C15 Laves phase TaV2
functional: AM05
lattice constant a: 7.044 Å
expt.: a = 7.16 Å (MgCu2 type, neutron diffraction)

orthorhombic silicon disulfide
functional: HSE06+D3
calculated least direct gap: 4.24 eV

RhGa3 [P42/mnm]
functional: r2SCAN
energy of formation: -0.4 eV/atom
expt.: formation enthalpy = -179.6 kJ/mol (powder, high-temperature direct synthesis calorimetry)

ThSi [Pnma]
functional: RPBE
volume: 25 Å³/atom
expt.: volume = 24.08 Å³/atom (diffraction)

Aurivillius-phase strontium bismuth niobate [Cmc21]
functional: B3LYP
energy of formation: -2.5 eV/atom

inverse spinel iron orthotitanate [Imma]
functional: PBE
remark: in the model cell's axes, which needn't be the real crystal's
elastic constant C11: 204 GPa
elastic constant C12: 116 GPa
elastic constant C13: 131 GPa
elastic constant C33: 212 GPa
elastic constant C44: 39.4 GPa
elastic constant C66: 27.2 GPa

α-sodium antimony disulfide, on the r2SCAN structure
functional: G₀W₀@r2SCAN
calculated least direct gap: 2.02 eV
expt.: NaSbS2 (alloy, Fm-3m): smallest direct gap = 2.0 eV (film, optical absorption)

tetragonal BiOBr [P4/nmm]
functional: rVV10
lattice constant a: 3.988 Å
lattice constant c: 8.237 Å
expt.: a = 3.92, c = 8.09 Å (PbFCl type)

Nd2Ti2O7 [P21]
functional: PBE0
volume: 12 Å³/atom
expt.: volume = 12.26 Å³/atom (293 K, diffraction)

orthorhombic gadolinium aluminate
functional: revPBE
isotropic shear modulus: 104 GPa
isotropic Young's modulus: 259 GPa
isotropic Poisson's ratio: 0.252
elastic constant C11: 263 GPa
elastic constant C12: 114 GPa
elastic constant C13: 102 GPa
expt.: shear modulus = 120 GPa (perovskite, isotropic aggregate value)

chalcopyrite manganese germanium diarsenide, on the r2SCAN structure
functional: B3LYP
calculated band gap: 2.0 eV

IrSn2 [Fm-3m]
functional: MS2
volume: 22 Å³/atom
expt.: volume = 21.22 Å³/atom (diffraction)

zircon-type LuPO4 [I41/amd]
functional: RPBE
energy of formation: -2.8 eV/atom
expt.: formation enthalpy = -1956 kJ/mol (powder, 298.15 K, oxide-melt solution calorimetry)

trigonal Te [P3121]
functional: B3LYP
remark: it relaxed far from the starting structure
lattice constant a: 5.454 Å
lattice constant c: 5.743 Å
expt.: a = 4.45, c = 5.91 Å (298 K)

melilite-type strontium magnesium disilicate, on the r2SCAN structure
functional: LC-ωPBE
calculated band gap: 11.8 eV
expt.: optical gap = 7.0 eV (roughly, between 10 K and room temperature, from the excitation spectra of Eu²⁺)

elpasolite cesium sodium iron chloride
functional: B3LYP
energy of formation: -1.8 eV/atom